NaMgF3 (space group Pm-3m) by DFT (LDA) (remark: doubtful: it includes the strain energy of another functional's geometry) => formation energy from the elements -3.43 eV/atom; vs observed: NaMgF3 (Pnma): formation enthalpy = -1702 kJ/mol (powder, 298 K, precipitation calorimetry)